Calculated properties

When RbAgI2 in P-3m1 (at 2 GPa) is calculated with HSE, the theoretical smallest direct gap is 3.654 eV. When HfZnTl2S4 in C2/m, No. 12 is calculated with HSE, the theoretical smallest direct gap is 2.139 eV. We ran GGA-PBEsol on BaHgO2 in R-3m and found that its theoretical smallest direct gap is 2.674 eV. When In2GaAlSbAs3 in Cm (-4.5% uniaxial strain along [100]) is calculated with B3LYP (remark: doubtful: the step to a band edge, which was taken from another method's bands, may not hold here), the theoretical smallest direct gap is 0.850 eV. We ran LDA on B4N3As in Imm2, No. 44 (constrained to the B4N3P lattice) and found that its theoretical smallest direct gap is 0.424 eV. When ordered Cd0.5Zn0.5In2O4 in F-43m, No. 216 (+0.75% axial strain in the [001] direction) is calculated with HSE06@PBE, the theoretical smallest direct gap is 2.624 eV. We ran HSE on Si3C5 in P-43m and found that its theoretical smallest direct gap is 2.339 eV. We ran PBE+D3 on rock-salt strontium sulfide (pressure: 6 GPa) and found that its theoretical smallest direct gap is 3.094 eV. Measurements on SrS (NaCl type, Fm-3m) at ambient pressure find a smallest direct gap of 4.83 eV (single crystal, 2 K, direct gap at X point). We ran GGA-PBE on CaSrCs5P3 in I-4m2, No. 119 and found that its theoretical smallest direct gap is 0.308 eV. We ran HSE on sodium niobate in Pm, No. 6 and found that its theoretical smallest direct gap is 4.357 eV. When NaNbO3 (Pbcm) is measured, the smallest direct gap is 4.45 eV (295 K, spectroscopic ellipsometry). We ran WC on InGaPAs in Pmm2 and found that its theoretical smallest direct gap is 0.227 eV. When ordered HfSn0.5Si0.5O4 in I-4m2, No. 119 (-4.5% biaxial strain parallel to (110)) is calculated with r²SCAN, the theoretical smallest direct gap is 4.584 eV.